With LDA, we obtain for Mg4CsAs3 (P4/mmm) a calculated Eg (direct) of 1.252 eV.
Calculations on WMoRuPt (Pmmm) with PBEsol yield a bulk elastic modulus of 323 GPa.
With PBEsol, we obtain for ordered Sn0.25Ge0.75Te (R3m) an average volume per atom of 27.7 Å³ per atom.
Calculations on Pd2B (Pnnm) (under biaxial strain of -1.2% in the (100) plane) with PBEsol yield an average volume per atom of 12.3 Å³ per atom. When unstrained Pd2B (Pnnm) is measured, the volume is 12.47 Å³/atom (diffraction).
With vdW-DF2, we obtain for NbHf2Te2 (I4/mmm) (remark: without LO-TO splitting) a highest optical phonon frequency at Γ of 206 1/cm.
With PBEsol, we obtain for ZnNb2C (P63/mmc) (remark: without LO-TO splitting) a highest optical phonon frequency at Γ of 670 1/cm.
With HSE06, we obtain for TaSiSb (P4/nmm) a calculated band-gap energy of 0.00 eV.
With r2SCAN+SOC, we obtain for Pt2BaAs (I-42d) (-1% uniaxial deformation along [110]) an average volume per atom of 27.5 Å³ per atom.
With PBEsol, we obtain for NbZr2C3 (I4/mmm) a bulk resistivity at room temperature of 20.8 micro-ohm cm.
With HSE06, we obtain for K2ThSb2 (P-3m1) (remark: without LO-TO splitting) a highest optical phonon frequency at Γ of 145 1/cm.
With rSCAN, we obtain for CrCl3 (R-3c) (on the lattice of MoCl3) a magnetization M of 0.00 μB per atom. As measured, unstrained CrCl3 (rhombohedral low-temperature phase, R-3) has a saturation moment per atom of 0.75 μB (in a saturating field, 2 K, magnetization).
With LDA, we obtain for OsB (Immm) a calculated band-gap energy of 0.00 eV.
Calculations on ordered Cs0.5K0.5F (R-3m) with HSE06 yield a formation energy of -2.74 eV per atom.
Calculations on ordered Sc0.25Ga0.25Al0.5N (Cmmm) (at p = 4 GPa) with HSEsol yield a calculated Eg (direct) of 3.493 eV.
With r2SCAN+rVV10, we obtain for Ru3NbTaTi (P4mm) a calculated band-gap energy of 0.00 eV.
Calculations on LuY3Ag2 (P4/mmm) with PBEsol yield an elastic tensor component C33 of 82.53 GPa, an elastic tensor component C44 of 39.22 GPa, a Drude ħω_p (rms average over x, y and z) of 3.466 eV, an ab-plane unscreened plasma frequency of 4.050 eV, a c-axis Drude plasma frequency of 1.800 eV and a ρ × λ (directional average) of 15.48 10⁻¹⁶ Ω m².
With r2SCAN, we obtain for SnTi5 (Cmmm) a near-Fermi-level density of states (DOS, window half-width ≈ 0.2 eV) of 1.075 states/eV per atom.
With PBEsol, we obtain for NiPtMo2 (P4/mmm) a ρ0λ along c of 7.675 10⁻¹⁶ Ω m² and a ν_VRH of 0.300.
With PET-OMAD-S (machine-learned potential), we obtain for ordered GaP0.2As0.8 (I-4m2) a bulk elastic modulus of 66 GPa.
Calculations on InBrCl2 (P1) with SevenNet-l3i5+D3(BJ) (machine-learned potential) yield a formation energy of -1.19 eV per atom.
Calculations on kesterite Cu2ZnSnSe4 (I-4) (+1% biaxial strain in the (100) plane) with PET-OMat-S (machine-learned potential) yield a softest optical mode frequency at q = 0 (negative if unstable) of 58.27 1/cm.
Calculations on InSi2 (R-3m) with HSE12s yield an average volume per atom of 21.2 Å³ per atom.
With r2SCAN, we obtain for ordered PtGeTe0.25S0.75 (R3) a mass per unit volume of 9.877 g/cm³, an average nearest-neighbor distance of 2.418 Å, an a of 8.576 Å, a c of 10.25 Å, an average distance from Te to its 4 nearest neighbors of 2.586 Å and an average distance from S to its 4 nearest neighbors of 2.485 Å.
Calculations on B2AsN (P-4m2) (at p = 4 GPa) with HSE06 yield a calculated Eg (direct) of 0.895 eV.
Calculations on Al2NbHf3 (P-3m1) with PBEsol yield a bulk resistivity at room temperature of 93.0 micro-ohm cm.
With MACE-MPA-0 (machine-learned potential), we obtain for ordered W0.75Mo0.25 (Cmcm) a formation energy of 0.00 eV per atom.
Calculations on Cs2IF (P4/mmm) with PBEsol yield a bulk elastic modulus of 12 GPa.
With PBEsol, we obtain for Co3Mo (Pmmn) a magnetization M of 0.31 μB per atom.
Calculations on ordered Ti0.5Zr0.5Zn (Fm-3m) with r2SCAN (remark: doubtful: two programs disagree under PBEsol) yield a bulk resistivity at room temperature of 31.5 micro-ohm cm.
With r2SCAN, we obtain for Nb5TaAs2P4 (P1) an average volume per atom of 16.5 Å³ per atom.
Calculations on SnNiCo3Y (P2/m) with HSE06 yield an average volume per atom of 16.6 Å³ per atom.
With PBEsol, we obtain for SrHOI (P63mc) an average volume per atom of 21.9 Å³ per atom.